DFT results

Task: estimate the PBEsol result for SnGe2SeTe2 (P-3m1, no. 164) (+1% biaxial strain parallel to (11-20)).
Answer: average DOS within approximately ±0.2 eV of the Fermi level 0.034 states/eV per atom, energy relative to the unstrained structure 1.726 meV atom⁻¹ and mean in-plane stress σ_∥ (positive = tensile) 1.132 GPa

Task: estimate the r2SCAN result for Ge5Si8C (R3m, no. 160) (under biaxial strain of -3% in the (0001) plane, other dimensions fixed).
Answer: average DOS within approximately ±0.4 eV of the Fermi level 0.076 states/eV per atom, energy relative to the unstrained structure 27.20 meV atom⁻¹ and mean in-plane stress σ_∥ (positive = tensile) -7.781 GPa

Q: What does PET-OMat-S (machine-learned potential) give for RuCoCu2Al2 (Fmm2, no. 42) (remark: doubtful: it relaxed to a cell whose proportions differ from the given one's by over 8%; without LO-TO splitting)?
A: The ω_max(Γ) is 391 cm-1.

Q: What does PET-OMat-S (machine-learned potential) give for AlB2-type CrB2?
A: The ΔH_f is -0.34 eV/atom.
Measurements on it find a formation enthalpy of -130 kJ/mol (298 K).

Q: What does vdW-DF-cx give for Pb2Ge3HgTe6 (C2/m, no. 12) (in the unit cell of Pb2Sn3HgTe6)?
A: The average DOS within approximately ±0.4 eV of the Fermi level is 0.374 states/eV per atom.

Task: estimate the PET-OMat-S (machine-learned potential) result for V5Ge (Cmmm, no. 65) (-0.75% biaxial strain parallel to (100)).
Answer: volume 13.5 Å^3/atom

Task: estimate the optB86b-vdW result for ZrAuIn (P-42m, no. 111).
Answer: average DOS within approximately ±0.4 eV of the Fermi level 0.629 states/eV per atom

Q: What does LDA give for Pt2IrNiSi4 (Pm, no. 6)?
A: The average DOS within approximately ±0.2 eV of the Fermi level is 0.250 states/eV per atom.

Q: What does HSE06+D3 give for Sn2TiS4Se2 (P3m1, no. 156)?
A: The volume is 23.2 Å^3/atom.

Task: estimate the evGW@r2SCAN result for Ga2In2P3As (Cmm2) (Cmm2 order).
Answer: calculated band gap 1.57 eV

Q: What does SevenNet-l3i5+D3(BJ) (machine-learned potential) give for AlSiO3 (P-31m) (-2% uniaxial strain along [1-100])?
A: The energy relative to the unstrained structure is 4.152 meV atom⁻¹ and the axial stress under uniaxial loading (tensile positive) is -6.109 GPa.

Q: What does WC give for SrMnWO6 (P312, no. 149)?
A: The magnetic moment per atom is 0.33 μB/atom.

Q: What does r2SCAN give for Sc5In3 (Cmmm, no. 65) (remark: doubtful: it relaxed to a cell whose proportions differ from the given one's by over 8%)?
A: The average DOS within approximately ±0.2 eV of the Fermi level is 1.212 states/eV per atom, the G_VRH is 21.70 GPa, the isotropic Young's modulus in the Voigt–Reuss–Hill (VRH) scheme is 58.12 GPa, the ν_H is 0.339, the longitudinal sound velocity v_l (polycrystalline) is 4.176 km/s and the v_t (polycrystal) is 2.060 km/s.

Q: What does r2SCAN+rVV10 give for Fe4Pt3Mn (Pmmm, no. 47)?
A: The average DOS within approximately ±0.2 eV of the Fermi level is 0.573 states/eV per atom, the spin polarisation of the electronic states near the Fermi level is -47.20 % and the maximum atom-resolved spin moment is 3.824 μ_B.

Q: What does r2SCAN give for Nb3PbO6 (P6322, no. 182)?
A: The ΔH_f is -2.44 eV/atom.

Task: estimate the v2-sregTM result for Sc2Fe3Ir (R-3m) (spins parallel).
Answer: magnetic moment per atom 0.92 μB/atom

Task: estimate the HSE06 result for pyrite-type PdF2.
Answer: volume 12.4 Å^3/atom
In experiments on PdF2 (P42/mnm), the volume is 13.64 Å³/atom (diffraction).

Task: estimate the r2SCAN result for ScPt2Zn (P4/mmm, no. 123).
Answer: volume 16.0 Å^3/atom

Q: What does LDA (VWN) give for CoPd5 (Cmmm, no. 65) (at a pressure of 2.5 GPa)?
A: The calculated band gap is 0.00 eV.

Q: What does HSE06 give for Mo3Se2S2Te2 (Cm, no. 8) (at a pressure of 1.5 GPa)?
A: The calculated band gap is 1.04 eV.

Task: estimate the MACE-MPA-0 (machine-learned potential) result for AgTeS2 (Pmn21, no. 31) (at a pressure of 2 GPa).
Answer: volume 24.1 Å^3/atom

Q: What does r2SCAN+rVV10 give for PtZrSe3Te (Pm, no. 6)?
A: The mean bond length between the Pt site and its 6 nearest neighbours is 2.600 Å.

Q: What does PBEsol give for Rh2MnIn (P4/mmm, no. 123) (all spins aligned parallel)?
A: The maximum atom-resolved spin moment is 3.528 μ_B, the average DOS within approximately ±0.4 eV of the Fermi level is 0.642 states/eV per atom and the spin polarisation of the electronic states near the Fermi level is 63.85 %.

Q: What does MACE-MPA-0 (machine-learned potential) give for TaMoFe4 (P-3m1)?
A: The wavenumber of the lowest-lying optical phonon at the Brillouin zone centre (negative if imaginary) is 80.97 cm-1.